niobium by RPBE -> elastic stiffness constant C33 236 GPa, elastic stiffness constant C44 16.9 GPa, elastic stiffness constant C66 16.9 GPa [observed: C44 = 28.7 GPa (bcc, single crystal, adiabatic)]
TiNiSb in F-43m by vdW-DF2 -> formation enthalpy -0.33 eV per atom
Cs2ZnGe3S8 in P2_1/c by DFT (PBE) -> formation enthalpy -0.74 eV per atom
chalcopyrite silver indium sulfide in I-42d by DFT (PBEsol) -> formation enthalpy -0.43 eV per atom
NiO in Fm-3m by MS2 (remark: without LO-TO splitting) -> highest optical phonon frequency at Γ 384 1/cm [observed: highest zone-centre phonon = 399 cm⁻¹ (at room temperature, by infrared reflectivity, on a single crystal)]
orthorhombic perovskite terbium scandate by HSE06+D3 (remark: 4f levels left out) -> theoretical direct band gap 6.41 eV [observed: TbScO3 (Pnma): optical gap = 5.61 eV (extrapolated as a direct edge, at an unstated temperature, by spectroscopic ellipsometry, on a film)]
CsBiGeS4 in P2_1/c by r2SCAN+D4 -> cell volume per atom 28.8 Å3/atom [observed: volume = 28.72 Å³/atom (153 K, diffraction)]
Co3Al2Si3O12 garnet by r2SCAN+U -> μ_spin(Co) 2.68 Bohr magnetons